DFT results

[GGA-PBE] triclinic CsSrI₃ (P1): mass density = 3.634 g/cm3, avg. NN distance rNN = 3.411 Å, a-axis lattice constant = 6.494 Å, cell length b = 6.497 Å, c-axis lattice parameter = 6.513 Å, avg. NN distance at the I site (2 neighbors) = 3.253 Å; vs experiment: CsSrI3 (Cmcm): density 4.25 g/cm³ (single crystal, Eu-doped)
[rSCAN] orthorhombic NiCu (Pmmn), under biaxial strain of +1.5% in the (001) plane: DOS within ~0.2 eV of EF = 0.896 states/eV per atom, ⟨vF⟩ = 2.656 10⁵ m/s, spin polarization around the Fermi energy = -58.45 %, largest single-site spin moment (m_max) = 0.419 μ_B
[mBJ] SnSi3 (P-3m1), -1.5% biaxial strain in the (10-10) plane, other dimensions held: theoretical minimum vertical band gap = 0.445 eV
[GGA-PBEsol] orthorhombic CaZn₃O₄ (Amm2) (remark: doubtful: it relaxed to a cell whose proportions differ from the given one's by over 8%): electron effective mass m* = 0.20 mₑ
[SevenNet-0 (machine-learned potential)] trigonal PbSn₂C₃ (P3m1), -3% [0001] uniaxial strain: strain energy per atom = 9.862 meV per atom, axial stress under uniaxial loading (tensile positive) = -6.256 GPa
[r²SCAN] monoclinic Ba₂Sr₂Mn₂O₇ (P2₁/c): theoretical k-mesh bandgap (can be wider than the actual bandgap, values under 0.1 eV given as 0) = 2.12 eV
[GFN1-xTB (tight binding)] monoclinic GaAl₃As₄ (Cm), +3% shear, axes [001] and [010]: strain energy per atom = 1.752 meV per atom, shearing stress = 0.840 GPa
[rev-vdW-DF2] NbS2 (R-3m): cell volume per atom = 19.7 Å³ per atom
[PET-MAD-S 1.6 (machine-learned potential)] Au2P3 (C2/m), +1.6% uniaxial strain along [010]: strain energy per atom = 1.653 meV per atom, axial stress under uniaxial loading (tensile positive) = 1.719 GPa
[GGA-PBEsol] trigonal Pb₂SbAuTe₅ (P3m1): cell volume per atom = 29.7 Å³ per atom
[DFT-LDA] orthorhombic BN (Fmm2), +4.5% equibiaxial strain in (010), other strain components zero: lowest zone-center optical phonon frequency (negative if imaginary) = 744.5 cm-1
[GGA-PBEsol] orthorhombic RuPtPdNi (Pmmm), +1.5% shear, axes [001] and [010]: avg. NN distance rNN = 2.647 Å, shortest Pt nearest-neighbour distance = 2.647 Å, longest Pt bond length in the first coordination shell = 2.687 Å
[GGA-PBEsol] monoclinic Pb₃Nb₂SnO₉ (Cm): formation energy from the elements = -1.94 eV per atom
[GLLB-SC] CdGe2Br6 (P-3m1) (remark: doubtful): directionally averaged hole effective mass (harmonic mean) = 2.049 mₑ
[GGA-PBEsol] tetragonal HfTi₂N₃ (I4/mmm): formation energy from the elements = -1.94 eV per atom
[DFT-LDA] orthorhombic CaMgF₄ (Cmmm), +2.4% [100] uniaxial strain: cell volume per atom = 13.1 Å³ per atom
[GGA-PBE] rhombohedral Rb₂Cs₂PI (R-3m): lowest zone-center optical phonon frequency (negative if imaginary) = 29.88 cm-1
[WC] orthorhombic Ru₃Pt (Pmm2): theoretical Eg = 0.00 eV
[DFT-LDA] hexagonal Co₂Sn (P6₃/mmc), at 6 gigapascals: net magnetic moment μ = 0.37 Bohr magnetons per atom; vs experiment: Co2Sn (P63/mmc) at ambient pressure: saturation moment per atom 0.2667 μB (polycrystal, 10 K, magnetometry)
[GGA-PBEsol] rhombohedral Ta₄CrC₅ (R-3m): mass density = 13.23 g/cm3, avg. NN distance rNN = 2.175 Å, a-axis lattice constant = 3.125 Å, c-axis lattice parameter = 37.22 Å, avg. NN distance at the Cr site (6 neighbors) = 2.103 Å
[r²SCAN] ZrNbN2 (I41/amd), +3% biaxial strain in the (001) plane: density of states at the Fermi energy = 0.442 states/eV per atom
[DFT-LDA] hexagonal MgIn₂SiO₆ (P-6m2) (remark: doubtful): directionally averaged hole effective mass (harmonic mean) = 6.872 mₑ
[GGA-PBE] trigonal PbNbCSn (P3m1), at 1 gigapascals (remark: doubtful): a-axis lattice constant = 3.407 Å, c-axis lattice parameter = 8.550 Å, mass density = 8.324 g/cm3, shortest Nb nearest-neighbour distance = 1.972 Å, longest Nb bond length in the first coordination shell = 1.972 Å, change in cell volume = -3.085 %
[PBEsol0] B1 BaTe: theoretical minimum vertical band gap = 3.191 eV